DFT results

## L21 Co2FeGe, +2.4% [110] uniaxial strain, lateral dimensions fixed
WC results
magnetization M: 1.38 μB/atom
expt.: unstrained Co2FeGe (Fm-3m): saturation moment per atom = 1.427 μB (polycrystal, 1.8 K, VSM)